Computed values

We ran r2SCAN+SOC on BeLa2Sb2Te (#187) (at 6 gigapascals) (remark: doubtful: the gap is so narrow that the bands may be inverted) and found that its directionally averaged hole effective mass (harmonic mean) is 0.377 mₑ.
We ran GGA-PBE on ZnSe (zinc(II) selenide) (#186) (fixed ZnS cell) and found that its Voigt–Reuss–Hill shear modulus is 22.78 GPa, its polycrystalline Young's modulus (Hill) is 63.88 GPa, its second-order elastic constant C11 is 139.3 GPa, its second-order elastic constant C12 is 98.61 GPa and its second-order elastic constant C13 is 83.85 GPa. In experiments on unstrained ZnSe (F-43m), the shear modulus is 29.1 GPa and the Young's modulus is 70.3 GPa (polycrystal, CVD).
When MoRu3 (P-6m2) (+3% uniaxial strain along [11-20], other dimensions held) is calculated with GGA-PBE (remark: doubtful), the strain-induced change in total energy is 15.97 meV/atom.
When Si5Sn3 (#156) (fixed Ge3Si5 cell) is calculated with GGA-PBE, the average distance from each atom to its closest neighbor is 2.357 Å and the average distance from the Sn site to its 4 nearest neighbors is 2.554 Å.
We ran r²SCAN on ZrWC2 (P-6m2) and found that its volume per atom is 11.4 Å3/atom.
When GaN2Sc (#164) is calculated with GGA-PBEsol, the volume per atom is 10.3 Å3/atom.
When a 2D form of Cl5ISn3 is calculated with RPBE (remark: doubtful), the ionization potential is 6.41 eV.
When O5TiW (#26) is calculated with GGA-PBEsol, the enthalpy of formation is -2.40 eV/atom.
We ran mBJ on HfS8Sn3 (#166) ([1-100] axis strained uniaxially by -1.5%) and found that its calculated band gap Eg is 1.47 eV.
When ZnCuO2 (P4mm) is calculated with rev-vdW-DF2, the mass density is 5.528 g/cm^3, the average distance from each atom to its closest neighbor is 1.969 Å, the unit-cell edge length a is 3.870 Å, the unit-cell parameter c is 3.227 Å and the average distance from the Cu site to its 4 nearest neighbors is 1.953 Å.
We ran PBE+D3(BJ) on white tin (elemental tin) ([110] axis strained uniaxially by -1.6%) and found that its calculated band gap Eg is 0.00 eV. In the lab, unstrained Sn (I41/amd) shows a band gap of 0 eV (a metal, no gap).
We ran PBE+D3(BJ) on NbS2 (niobium disulphide) (#164) and found that its second-order elastic constant C13 is 12.29 GPa, its second-order elastic constant C33 is 66.15 GPa, its second-order elastic constant C44 is 24.12 GPa and its VRH Poisson's ratio is 0.189.
When Cu5Ni2 (#12) is calculated with EAM (force field), the volume per atom is 11.7 Å3/atom.
We ran GGA-PBEsol on GeMoCSn (Pmm2) and found that its volume per atom is 18.8 Å3/atom.
We ran PBE+D3(BJ) on MoReS2Se2 (#187) ([1-100] axis strained uniaxially by -1%) and found that its strain averaged over the two transverse directions is 0.215 %.
We ran GGA-PBEsol on HfO7Si2Zn (#5) and found that its mass density is 5.411 g/cm^3, its average distance from each atom to its closest neighbor is 1.704 Å, its unit-cell edge length a is 6.540 Å, its b is 8.382 Å, its unit-cell parameter c is 4.759 Å and its angle between the a and c axes of the conventional cell is 104.2 degrees.